Simulation summary

HSE06 predicts that Cu1 K1 O1 (I4/mmm) has an atomic volume of 20.1 Å3/atom. Experiment gives it a volume of 19.82 Å³/atom (diffraction).

PBE predicts that As1 Ru2 V1 (Fm-3m) has a largest atomic magnetic moment of 1.39 Bohr magnetons, a saturation magnetisation μ_0M_s of 0.40 T, an abs((N_↑ − N_↓)/(N_↑ + N_↓)) at E$_{F}$ of 92 % and a lowest energy among non-FM spin configurations, referenced to FM of 4 meV per magnetic atom.